Simulation summary

DFT (LDA) run on AgInSn (space group F4̄3m, cubic), Cd_In defect, 1 in 8 (remark: doubtful: it includes the strain energy of another functional's geometry) finished: substitution energy = 0.13 eV
DFT-r2SCAN run on Ca₄Al₂N, (110) slab, about 8 Å thick (on the ordered crystal's own axes) finished: work function = 2.71 eV
DFT-HSE06 run on SrLa2Sn2 (space group P4/mbm), (100) surface, 13.5 Å film finished: calculated band gap = 0.00 eV
DFT-HSE06 run on Ag₂InGaTe₄ (space group I4̄2m, tetragonal), neutral Ga_Ag defect, 32-atom cell finished: calculated widest gap near the Fermi level = 0.355 eV, calculated gap between filled and empty levels = 0.000 eV; vs measured: AgGa0.5In0.5Te2 (alloy, I-42d): band gap 1.16 eV (film, 295 K, optical absorption edge)
DFT-HSE06 run on Al₄PAsSb₂ (space group Pmm2, orthorhombic), Se_As defect, 1 in 4 finished: calculated widest gap near the Fermi level = 1.143 eV, calculated gap between filled and empty levels = 0.000 eV
DFT-PBEsol run on RbK₂PtO₄ (space group I4̄m2, tetragonal) finished: volume = 17.9 Å³/atom
DFT-r2SCAN run on RhZn₂Ga (space group P6₃/mmc, hexagonal), neutral Zn_Ga defect, 32-atom cell finished: mean outward shift of the defect site's first shell of neighbours = 0.039 Å, largest shift of a host atom = 0.039 Å
DFT-r2SCAN run on Ti₄Co (space group I4/m, tetragonal), Fe_Co defect, 1 in 5 finished: density of states within about 0.4 eV of the Fermi level = 1.204 states/eV per atom
DFT-r2SCAN run on Na₂AuCoO₄ (010) surface (space group Amm2, orthorhombic), 3.6 Å film (remark: not the ground state) finished: largest spin moment on one atom = 1.618 μB
r2SCAN+D3(BJ) run on TiSnTaS₆ (space group Cm, monoclinic), neutral V_S defect (next to 2 Sn and 1 Ti), 27-atom cell finished: density of states within about 0.4 eV of the Fermi level = 0.272 states/eV per atom
SOGGA run on Cu₃Sn (space group I4/mmm, tetragonal), neutral V_Sn defect, 32-atom cell, Sn-rich (remark: doubtful: it includes the strain energy of another functional's geometry) finished: defect formation energy = 1.74 eV
DFT-PBEsol run on Nb₂W (001) surface (space group I4/mmm, tetragonal), 14.6 Å film finished: work function = 3.95 eV
mBEEF run on AlB2-type vanadium diboride (space group P6/mmm, hexagonal), Te_B defect, 2.08% Te finished: density of states within about 0.4 eV of the Fermi level = 0.423 states/eV per atom
DFT-r2SCAN run on MgHfZn₂ (space group Fm3̄m, cubic), Li_Mg defect, 1 in 8 finished: substitution energy = -0.10 eV
DFT-HSE06 run on Ca3AuAl3Ge2 (space group P31m), neutral Al-on-Ca antisite, 27-atom cell, from the pure elements (remark: doubtful: it includes the strain energy of another functional's geometry) finished: defect formation energy = 2.17 eV
DFT-HSE06 run on Zr₃Mn₃Ge₂Si, (101̄0) slab, about 11 Å thick (on the ordered crystal's own axes), with Ga for the outermost Ge finished: calculated band gap = 0.00 eV
optPBE-vdW run on LaPt2Ge (space group Pnma) (remark: doubtful: it includes the strain energy of another functional's geometry) finished: energy of formation = -0.99 eV/atom
r2SCAN+D3(BJ) run on V₂Te (space group P4/nmm, tetragonal), P_Te defect, 1 in 8 finished: substitution energy = -0.67 eV
r2SCAN+D3(BJ) run on 1T-hafnium(IV) telluride (space group P3̄m1, trigonal) finished: lattice constant a = 3.961 Å, lattice constant c = 6.765 Å; vs measured: a = 3.951, c = 6.658 Å
PBEsol+D3 run on Ba2AuSb, (110) film, about 12 Å thick (on the ordered crystal's own axes), with Bi for the outermost Sb finished: electron affinity = 2.74 eV
DFT-PBEsol run on ordered Hf₀.₈Zr₀.₂Fe (110) surface (space group P4/mmm, tetragonal), 8.8 Å film finished: calculated band gap = 0.00 eV
DFT-PBEsol run on RhNi₄ (space group I4/m, tetragonal) finished: net moment = 0.70 μB/atom
rVV10 run on MoVS₃Se (space group Pm, monoclinic) finished: volume = 18.9 Å³/atom
r2SCAN+rVV10 run on magnesium carbodiimide (space group R3̄m, rhombohedral) finished: calculated band gap = 4.24 eV